Calculated properties

When InMgPd₆ (#107) is calculated with r²SCAN, the mean atomic volume is 15.6 Å³/atom. We ran r²SCAN on AlSe₃Si (#162) and found that its computed band gap is 2.23 eV. We ran r²SCAN on an AsSb₃Te₆(102̄) slab (#11) and found that its work function is 4.60 eV. We ran HSE06 on B₃Li₃Nd₂O₉ (#14) (remark: 4f levels left out) and found that its computed band gap is 6.47 eV. We ran r²SCAN+rVV10 on NSiV₃ (#63) and found that its formation energy from the elements is -0.94 eV atom⁻¹. When a FIn₃₂P₃₁(221) slab (#215) is calculated with r²SCAN+rVV10 (remark: may be polar), the surface energy γ is 0.98 J/m². We ran r²SCAN on the (210) surface of HfCrSi (Pnma) and found that its surface energy γ is 1.99 J/m². We ran r²SCAN on a CdCuGaS₃(010) slab (#8) and found that its ionisation energy is 5.36 eV. When Al2Fe3Si3 (P-1) is measured, the shear modulus is 102 GPa (polycrystal, 98% dense, ultrasonic sound velocities) and the Young's modulus is 249 GPa (polycrystal, 98% dense, ultrasonic sound velocities). When Al₂Fe₃Si₃ (#2) is calculated with r²SCAN+rVV10, the shear modulus μ is 135 GPa and the Young's modulus is 326 GPa. When the (131) surface of Hf2TaC2 (C2/c) is calculated with r²SCAN, the surface energy γ is 2.13 J/m². When ordered Cd₀.₈₇₅Zn₀.₁₂₅Te (#216) is calculated with r²SCAN+rVV10, the formation energy from the elements is -0.52 eV atom⁻¹. We ran r²SCAN on SnMoO4 (I41md) and found that its magnetization M is 0.33 μB/atom. When CdO₄Sc₂ (#227) is calculated with r²SCAN, the formation energy from the elements is -3.11 eV atom⁻¹. We ran r²SCAN on Gd3HgC (Pm-3m) and found that its mean atomic volume is 24.2 Å³/atom. When a CCoTb(102) slab (#131) is calculated with r²SCAN, the work function is 3.51 eV. When Ba₁₆Co₁₅O₄₈Sb (#2) is calculated with r²SCAN+U (remark: the magnetic order is undecided), the magnetization M is 0.03 μB/atom. When GeIn₂P₄Zn (#121) is calculated with G₀W₀@r²SCAN (with r²SCAN's spin-orbit coupling added), the minimum vertical band gap from one-shot GW with spin-orbit coupling is 1.69 eV and the computed energy of the minimum direct gap above Eg in G₀W₀ with SO coupling is 0.00 eV. When Ni₄Pd (#71) is calculated with r²SCAN, the mean atomic volume is 11.5 Å³/atom. We ran PBE0 on BeF₆Ti (#225) (spin-unpolarized) and found that its formation energy from the elements is -3.40 eV atom⁻¹. When a B2 MnNi(110) slab is calculated with RPBE, the energy of carbon adsorption with the revised Perdew–Burke–Ernzerhof (RPBE) functional is 2.31 eV. We ran r²SCAN on CeMoO₄ (#15) and found that its formation energy from the elements is -2.86 eV atom⁻¹. When Co₄FeGa (#12) is calculated with r²SCAN, the calculated density is 8.71 g/cc, the energy relative to competing phases is 53 meV/atom, the E_coh per atom is 4.50 eV atom⁻¹ and the density of states at the Fermi level is 0.68 per eV per atom. When an ordered ZnTe₀.₇₅Se₀.₂₅(010) slab (#25) is calculated with HSE06, as a correction to r²SCAN+rVV10, the HSE06 ionization potential is 5.60 eV and the electron affinity χ of the lowest-energy surface calculated with HSE06 is 3.49 eV. When AsK₃Se₃ (#198) is calculated with r²SCAN+rVV10, the computed band gap is 2.40 eV. When ordered ZnSiSb₀.₅P₁.₅ (#5) is calculated with r²SCAN, the bulk modulus B0 is 81 GPa. We ran the study of adsorption in HSE06 (starting from r²SCAN's structures) on a Ruddlesden-Popper Fe₂O₆Sr₃(001) slab (#139) and found that its adsorption energy E_ads of OH calculated with the HSE06 hybrid functional is 1.65 eV. We ran r²SCAN on the (150) surface of BiCuPtS2 (Cmc21) and found that its work function is 5.02 eV. We ran HSE06 on AsGa₂₄N₂₃O₂₄Zn₂₄ (#8) and found that its computed band gap is 1.20 eV. When Bi₇O₂₄PrTi₆ (#1) is calculated with r²SCAN, the shear modulus μ is 56 GPa and the Young's modulus is 139 GPa. We ran HSEsol on Al31Ge16BiTe16 (P2) and found that its bandgap calculated with spin–orbit coupling (SOC) is 0.92 eV, its calculated density is 4.16 g/cc and its energy relative to competing phases is 26 meV/atom. When the (101) surface of LaRuSi3 (I4mm) is calculated with r²SCAN, the surface energy γ is 1.51 J/m². We ran HSE06 on ordered SbTe₀.₅Se₂.₅ (#63) and found that its computed band gap is 0.00 eV.